Crystal	Symmetry	System	Method	Result	measured
Li4Co4RuSi	P2/m, monoclinic	double counting: fixed, bands: r2scan, kelvin: 600	r2SCAN+DMFT at 600 K with a fixed double counting, paramagnetic	paramagnet's gap by DMFT 0.0 eV; paramagnet's largest lasting local moment along one axis by DMFT 0.62 μB; largest instantaneous local moment along one axis by DMFT 1.45 μB	-
Co2Rh3Ge3	Pbam, orthorhombic	double counting: fixed, kelvin: 600	PBEsol+DMFT at 600 K with a fixed double counting, paramagnetic	paramagnet's gap by DMFT 0.0 eV; mass enhancement by DMFT 1.40; electronic heat capacity coefficient γ by DMFT, per formula unit 25.0 mJ/(mol K²); paramagnet's largest lasting local moment along one axis by DMFT 0.30 μB; largest instantaneous local moment along one axis by DMFT 1.44 μB	-
NbMn2C2	R-3m, rhombohedral	double counting: fixed, bands: pbesol, kelvin: 600	PBEsol+DMFT at 600 K with a fixed double counting, paramagnetic	paramagnet's gap by DMFT 0.0 eV; paramagnet's largest lasting local moment along one axis by DMFT 1.86 μB; largest instantaneous local moment along one axis by DMFT 2.60 μB	-
V12Fe5B2	Cmmm, orthorhombic	double counting: fixed, bands: r2scan, kelvin: 600	r2SCAN+DMFT at 600 K with a fixed double counting, paramagnetic	paramagnet's gap by DMFT 0.0 eV; mass enhancement by DMFT 1.48; electronic heat capacity coefficient γ by DMFT, per formula unit 62.3 mJ/(mol K²); paramagnet's largest lasting local moment along one axis by DMFT 0.65 μB; largest instantaneous local moment along one axis by DMFT 1.86 μB	-
Sr2Ni15Cu2	R-3m, rhombohedral	-	PBEsol+DMFT at 600 K with a fixed double counting, paramagnetic	paramagnet's gap by DMFT 0.0 eV; mass enhancement by DMFT 1.91; electronic heat capacity coefficient γ by DMFT, per formula unit 166.4 mJ/(mol K²); largest instantaneous local moment along one axis by DMFT 1.01 μB; paramagnet's largest lasting local moment along one axis by DMFT 0.28 μB	-
Hf2TcPd	Fm-3m	-	PBEsol+DMFT at 600 K with a fixed double counting, paramagnetic	paramagnet's gap by DMFT 0.0 eV; mass enhancement by DMFT 1.04; electronic heat capacity coefficient γ by DMFT, per formula unit 6.8 mJ/(mol K²); largest instantaneous local moment along one axis by DMFT 1.62 μB; paramagnet's largest lasting local moment along one axis by DMFT 0.08 μB	-
Li3La2V4O12	Cmmm	double counting: following, bands: pbesol, kelvin: 600	PBEsol+DMFT at 600 K, paramagnetic	paramagnet's gap by DMFT 0.0 eV; mass enhancement by DMFT 1.96; electronic heat capacity coefficient γ by DMFT, per formula unit 47.4 mJ/(mol K²); paramagnet's largest lasting local moment along one axis by DMFT 0.65 μB; largest instantaneous local moment along one axis by DMFT 1.65 μB	-
L12 Fe3Pd	-	j: 1.0, double counting: fixed, bands: pbesol, kelvin: 600	PBEsol+DMFT at 600 K with J = 1 eV and a fixed double counting, paramagnetic	paramagnet's gap by DMFT 0.0 eV; paramagnet's largest lasting local moment along one axis by DMFT 2.61 μB; largest instantaneous local moment along one axis by DMFT 2.83 μB	-
MAX-phase Cr2AlC	-	double counting: fixed, bands: r2scan, kelvin: 600	r2SCAN+DMFT at 600 K with a fixed double counting, paramagnetic	paramagnet's gap by DMFT 0.0 eV; mass enhancement by DMFT 1.38	Cr2AlC (P63/mmc): band gap = 0 eV (a metal, no gap)
ZnTi2Te4	Cm	-	PBEsol+DMFT at 600 K with a fixed double counting, paramagnetic	paramagnet's gap by DMFT 0.0 eV; mass enhancement by DMFT 1.72; electronic heat capacity coefficient γ by DMFT, per formula unit 33.8 mJ/(mol K²); largest instantaneous local moment along one axis by DMFT 1.71 μB; paramagnet's largest lasting local moment along one axis by DMFT 0.66 μB	-
Sc2Mo3Mn4Al3C6	P-62m, hexagonal	double counting: fixed, bands: r2scan, kelvin: 600	r2SCAN+DMFT at 600 K with a fixed double counting, paramagnetic	paramagnet's gap by DMFT 0.0 eV; paramagnet's largest lasting local moment along one axis by DMFT 0.86 μB; largest instantaneous local moment along one axis by DMFT 2.15 μB	-
TiVRu4Ge2	R-3m	double counting: fixed, bands: r2scan, kelvin: 600	r2SCAN+DMFT at 600 K with a fixed double counting, paramagnetic	paramagnet's gap by DMFT 0.0 eV; paramagnet's largest lasting local moment along one axis by DMFT 0.94 μB; largest instantaneous local moment along one axis by DMFT 1.93 μB	-
RbTc4O8	I4/m	u: 3.3, j: 0.41, double counting: following, bands: r2scan, kelvin: 600	r2SCAN+DMFT at 600 K with U = 3.3 eV and J = 0.41 eV, paramagnetic	paramagnet's gap by DMFT 0.0 eV; paramagnet's largest lasting local moment along one axis by DMFT 1.37 μB; largest instantaneous local moment along one axis by DMFT 2.06 μB	-
Ti6VMn6Fe2Ga2Si	C2/m, monoclinic	double counting: fixed, bands: pbesol, kelvin: 600	PBEsol+DMFT at 600 K with a fixed double counting, paramagnetic	paramagnet's gap by DMFT 0.0 eV; mass enhancement by DMFT 1.80; electronic heat capacity coefficient γ by DMFT, per formula unit 97.8 mJ/(mol K²); paramagnet's largest lasting local moment along one axis by DMFT 0.91 μB; largest instantaneous local moment along one axis by DMFT 2.25 μB	-
CoNi2Zn	I4/mmm, tetragonal	double counting: fixed, kelvin: 600	PBEsol+DMFT at 600 K with a fixed double counting, paramagnetic	paramagnet's gap by DMFT 0.0 eV; mass enhancement by DMFT 3.30; electronic heat capacity coefficient γ by DMFT, per formula unit 106.8 mJ/(mol K²); paramagnet's largest lasting local moment along one axis by DMFT 1.20 μB; largest instantaneous local moment along one axis by DMFT 1.69 μB	-
Ca3LaNi2Co2N4	Cmm2	double counting: fixed, bands: r2scan, kelvin: 600	r2SCAN+DMFT at 600 K with a fixed double counting, paramagnetic	paramagnet's gap by DMFT 0.0 eV; paramagnet's largest lasting local moment along one axis by DMFT 0.58 μB	-